First-principles data

1. LaPdMnGe2 (I-4m2), at 5 GPa: DFT (r2SCAN) frequency of the lowest Γ-point optical mode (negative values denote imaginary frequencies) 81.74 cm⁻¹
2. TiCuGeSi (P4/nmm): DFT-LDA E_f -0.5 eV atom⁻¹
3. InGa3AsBi3 (R3m): PET-OMAD-S (machine-learned potential) B0 41 GPa
4. RbAgZnO2 (I4mm): N12 (remark: without LO-TO splitting) highest phonon wavenumber at q = 0 (without LO–TO splitting) 778 cm⁻¹
5. Li₇O₂Cl₃ (I4/mmm): vdW-DF3-opt1 mean atomic volume 12 Å^3/atom
6. TaMoRu₃Pt₃ (P6̄m2): DFT (r2SCAN) cell length a 5.549 Å, unit-cell parameter c 4.415 Å, volumetric mass density 16.44 g/cc, average distance from each atom to its closest neighbor 2.724 Å
7. Hf₂SnSSe₅ (Cm), uniaxially strained by +3% along [010]: vdW-DF2 energy difference ΔE with respect to the unstrained lattice 6.070 meV atom⁻¹, uniaxial stress σ (positive in tension) 2.283 GPa
8. Ba3SiO (Imma): N12-SX calculated electronic band gap 0.3 eV; vs expt.: Ba3SiO (orthorhombic inverse perovskite, Pnma): band gap 0.62 eV (ceramic, 300 K, diffuse reflectance)
9. AgTlSnF₆ (P312): DFT (r2SCAN) electron band mass 0.66 m₀
10. In₂AlGaTe₄ (P1): DFT (r2SCAN) (remark: without LO-TO splitting) highest phonon wavenumber at q = 0 (without LO–TO splitting) 316 cm⁻¹
11. CrWPt₁₀ (I4/mmm): hybrid DFT (HSE06) calculated electronic band gap 0.0 eV
12. MgCd₄Se₅ (I4̄): PET-OMAD-S (machine-learned potential) E_f -0.7 eV atom⁻¹